Calculated properties

* Co₂Al₃ [I4/mmm]: DFT-HSE06 E_f -0.46 eV/atom
* Ag₂ZnSiTe₄ [I4̄2m]: r²SCAN+D3(BJ)-ATM conduction-band effective mass 0.09 m0
* VPd2Au [P4/mmm], on the lattice of VPd2Cu: MS1 calculated energy gap 0.00 eV
* Sr₃PCl₃ [Pm3̄m]: DFT-PBEsol average volume per atom 30.2 Å^3/atom
* ordered Mg₀.₈Zn₀.₂S₀.₄Se₀.₆ [Imm2], +1.5% isotropic strain within the (001) plane: HISS calculated energy gap 4.06 eV
* Co₃IrPt₈ [C2/m]: MACE-MPA-0 (machine-learned potential) shear modulus (VRH average) 95.10 GPa, E_Hill 254.2 GPa, frequency of the highest optical mode at Γ in the computed cell 197.6 cm-1, mixing energy relative to IrPt₂ and CoPt₂ in the Immm structure -4.729 meV/atom, Poisson's ratio (Hill) 0.337, longitudinal wave velocity of the polycrystalline aggregate 4.587 km/s
* ordered Mg₀.₅Zn₀.₂₅Cd₀.₂₅O [I4̄]: DFT (LDA) E_f -2.20 eV/atom
* Hf₂NiAu [P4mm]: SevenNet-0 (machine-learned potential) E_f -0.39 eV/atom
* IO2F [Cc]: DD-RSH-CAM calculated minimum direct band gap 4.747 eV
* MgCuSi [P4/nmm]: DFT (LDA) (remark: without LO-TO splitting) top zone-centre optical mode 340 cm-1
* Ga₃AlBSb₅ [R3m]: DFT-r2SCAN E_f -0.02 eV/atom
* Pt4Si3Ge [Pm]: PET-OMAD-S (machine-learned potential) shear modulus (VRH average) 59.36 GPa, E_Hill 160.5 GPa, frequency of the highest optical mode at Γ in the computed cell 401.3 cm-1, mixing energy relative to PtSi and PtGe in the Pnma structure 4.537 meV/atom, Poisson's ratio (Hill) 0.352, longitudinal wave velocity of the polycrystalline aggregate 4.500 km/s
* ZrTaNb [P3m1]: DFT-r2SCAN average volume per atom 19.5 Å^3/atom
* Mg₂ZrS₂O₂ [Cm]: WC (remark: doubtful: it includes the strain energy of another functional's geometry) mixing energy relative to Mg₂ZrO₄ and Mg₂ZrS₄ in the C2/m structure 75.54 meV/atom
* WMo2 [P-1]: MACE-MPA-0 (machine-learned potential) (remark: without LO-TO splitting) top zone-centre optical mode 240 cm-1
* CdI2-type SnSe₂, under +1.5% shear between [112̄0] and [11̄00]: rVV10 strain-induced change in total energy 0.607 meV/atom, shear stress component 0.480 GPa
* PdFeOTe [P4/nmm], at p = 1.5 GPa: DFT-HSE06 mean density of states in a window of roughly ±0.2 eV centred on E_F 0.325 states/eV per atom, spin polarisation of the electronic states near the Fermi level -0.14 %, maximum site-projected spin moment 3.713 Bohr magnetons
* KIrS₂ [P3m1]: DFT-PBEsol (remark: doubtful: the cell is unstable against strain in DFT) single-crystal elastic constant C11 148.0 GPa, single-crystal elastic constant C12 54.11 GPa, single-crystal elastic constant C13 40.03 GPa, single-crystal elastic constant C33 103.7 GPa, single-crystal elastic constant C44 -25.64 GPa
* ordered Sn₀.₅Ge₂.₅Nb₂ [R3m]: DFT-r2SCAN (remark: without LO-TO splitting) top zone-centre optical mode 257 cm-1
* ordered In₀.₄Ga₀.₆Sb₀.₂As₀.₈ [R3m]: DFT-PBEsol single-crystal elastic constant C44 26.55 GPa, Poisson's ratio (Hill) 0.287, empirically estimated Vickers hardness 4.303 GPa, longitudinal wave velocity of the polycrystalline aggregate 4.169 km/s, transverse elastic wave velocity in the polycrystal 2.280 km/s, θ_D from the mean sound velocity 255.3 K
* La₃Au₃SbP₂H₃ [R3]: DFT-r2SCAN average volume per atom 18.9 Å^3/atom
* ordered Sn₀.₅Ge₀.₅ [R3̄m], at p = 2 GPa: DFT-r2SCAN mean density of states in a window of roughly ±0.2 eV centred on E_F 0.132 states/eV per atom
* CdLuNO [Pmma]: DFT-r2SCAN (remark: doubtful: two programs disagree under PBEsol) average high-frequency dielectric constant 5.590, static refractive index n(0) averaged over directions 2.364
* HfS₃ [P2₁/m], [010] axis strained uniaxially by -3%: r²SCAN+D3(BJ) cell parameter a 5.113 Å, b-axis lattice constant 3.477 Å, cell length c 9.029 Å, volumetric mass density 5.730 g/cm^3, mean distance to the closest neighbouring atom 2.313 Å, shortest Hf nearest-neighbour distance 2.555 Å; vs experiment: HfS3 (P21/m): a = 5.092, b = 3.595, c = 8.967 Å (diffraction, on the paper's own axes); unstrained HfS3 (P21/m): density 5.7 g/cm³
* AuIn₂Ga [R3m]: DFT-r2SCAN cell parameter a 4.491 Å, cell length c 16.08 Å, volumetric mass density 8.802 g/cm^3, mean distance to the closest neighbouring atom 2.769 Å
* ordered PtTe₀.₅S₀.₅Se [C2/m]: r²SCAN+D3(BJ) E_f -0.42 eV/atom
* HfZrSnS₆ [R3]: r²SCAN+D3(BJ) hole conductivity effective mass (directional harmonic mean) 0.864 m0
* Na₂TiF₆ [P6̄2m], same cell size and shape as Na₂ZrF₆: DFT-PBEsol (remark: without LO-TO splitting) top zone-centre optical mode 486 cm-1
* CsAuBr₆ [R3̄]: PBEsol+D3(BJ) calculated energy gap 0.47 eV
* Sn₃Ge₈Pb [P3m1]: DFT-r2SCAN volumetric mass density 5.807 g/cm^3, mean distance to the closest neighbouring atom 2.569 Å, cell parameter a 4.238 Å, cell length c 21.03 Å, ⟨d_NN⟩ (Pb site, 4-fold coordination) 2.678 Å
* Mo₂Co [I4/mcm]: EAM (force field) (remark: without LO-TO splitting) top zone-centre optical mode 347 cm-1
* 2H-WS₂ [P6₃/mmc], [11̄00] axis strained uniaxially by -4.5%: PET-OMAD-S+D3(BJ) (machine-learned potential) average volume per atom 16.1 Å^3/atom; vs experiment: unstrained WS2 (P63/mmc): volume 17.68 Å³/atom (diffraction)